Computed values

* YbIn$_{2}$Sb$_{2}$ (space group P$\bar{3}$m1): r2SCAN (remark: 4f levels left out) computed E$_{g}$ 0.00 eV
* In$_{2}$GaAlP$_{4}$ (space group R3m): mBJ computed E$_{g}$ 1.78 eV; vs observed: Al0.25Ga0.25In0.5P (alloy, F-43m): band gap = 2.25 eV (disordered alloy, at direct-indirect crossover composition)
* ScCu$_{2}$InO$_{4}$ (space group C2/m): HSE06 computed E$_{g}$ 2.55 eV
* TiIr$_{3}$O$_{8}$ (space group P2/m), ε_[001] = +3%, uniaxial: r2SCAN computed E$_{g}$ 0.00 eV
* TaNbP2 (space group Pc), +0.75% biaxial strain in the (001) plane: LDA computed E$_{g}$ 0.00 eV
* rock-salt TlI: HSE06 computed E$_{g}$ 2.65 eV; vs observed: TlI (Cmcm): band gap = 2.79 eV
* BaLu$_{2}$Hf (space group P$\bar{6}$m2): PBE computed E$_{g}$ 0.00 eV
* ZrTiH4 (space group C2/m): WC computed E$_{g}$ 0.00 eV
* Sc$_{2}$CF$_{2}$ (space group P$\bar{3}$m1): WC computed E$_{g}$ 0.92 eV
* SiGe (space group Cm), P = 3 GPa: HSEsol computed E$_{g}$ 0.37 eV; vs observed: Si0.5Ge0.5 (alloy, amorphous): optical gap = 1.45 eV (film, hydrogenated a-Si,Ge:H, about 50 at.% Ge, glow discharge, Tauc plot)
* Ga$_{3}$AlPAs$_{3}$ (space group Cm): PBE0@PBE computed E$_{g}$ 2.40 eV
* PdPtGaAl (space group P4mm), fixed PdNiGaAl cell: PBEsol computed E$_{g}$ 0.00 eV
* C (space group R-3m), -0.5% uniaxial strain along [11-20]: GFN1-xTB (tight binding) computed E$_{g}$ 0.00 eV; vs observed: unstrained C (diamond II, Fd-3m): band gap = 5.47 eV
* Ga$_{2}$PAs (space group P3m1): GW (G0W0@LDA) computed E$_{g}$ 1.07 eV; vs observed: Ga2PAs (alloy, F-43m): band gap = 2.0 eV (300 K)
* Mn3AgZn2 (space group Cmmm): PBEsol computed E$_{g}$ 0.00 eV
* Pt5Pd2NiSi8 (space group Pm), +2.4% uniaxial strain along [010], other dimensions held: PBEsol computed E$_{g}$ 0.00 eV
* BaSc$_{2}$TiO$_{6}$ (space group R32), P = 10 GPa: PBE0 computed E$_{g}$ 4.01 eV
* In$_{3}$Ga$_{5}$Se$_{8}$, nanosheet, both in-plane lattice constants changed by -2%: PBE computed E$_{g}$ 1.89 eV
* AlB2-type ScB$_{2}$ (space group P6/mmm), uniaxial ε_[1$\bar{1}$00] = -1.5%, ε$_{⊥}$ = 0: PBE computed E$_{g}$ 0.00 eV; vs observed: unstrained ScB2 (P6/mmm): band gap = 0 eV (a metal, no gap)
* CuInW$_{2}$O$_{8}$ (space group P2), uniaxial ε_[001] = +2%, ε$_{⊥}$ = 0: GW (G0W0@PBE) computed E$_{g}$ 1.04 eV
* cubic ZnSe: HSE06@PBE computed E$_{g}$ 2.29 eV; vs observed: band gap = 2.82 eV
* GeSiCSn (space group P3m1), uniaxial ε_[11$\bar{2}$0] = -2.4%, ε$_{⊥}$ = 0: PBE computed E$_{g}$ 0.00 eV
* Ta6GeSi (space group Pm-3), +1% biaxial strain in the (110) plane, other dimensions held: r2SCAN computed E$_{g}$ 0.00 eV
* TaZr$_{2}$TiSi$_{8}$ (space group Amm2): LAK computed E$_{g}$ 0.00 eV
* NaP (space group P4/mmm): LDA+SOC computed E$_{g}$ 0.00 eV
* tetragonal Mo$_{5}$Si$_{3}$ (space group I4/mcm), ε$_{biax}$ = +3% in the (110) plane: PBEsol computed E$_{g}$ 0.00 eV; vs observed: unstrained Mo5Si3 (I4/mcm): band gap = 0 eV (metallic, no gap)
* HfPtSi (space group F$\bar{4}$3m): PBE computed E$_{g}$ 1.23 eV
* Pb2OTe (space group R-3m): LDA computed E$_{g}$ 0.00 eV
* SnSSe (space group P3m1): optB86b-vdW computed E$_{g}$ 0.31 eV; vs observed: SnSSe (alloy, P-3m1): band gap = 1.59 eV (nanostructure, diffuse reflectance)
* WMo (space group I4$_{1}$/amd): revTPSS computed E$_{g}$ 0.00 eV
* HInO2 (space group Pa-3), started as P213: PBE computed E$_{g}$ 2.00 eV; vs observed: HInO2 (phase not stated): band gap = 3.7 eV
* Rb$_{3}$NbO$_{8}$ (space group I$\bar{4}$2m): r2SCAN computed E$_{g}$ 3.24 eV